Li2(NH3)8Te2 (P-1): theory against experiment

Volume
- calculated, r2SCAN+rVV10: 9.92 Å³/atom
- experiment: 10.34 Å³/atom (123 K, diffraction)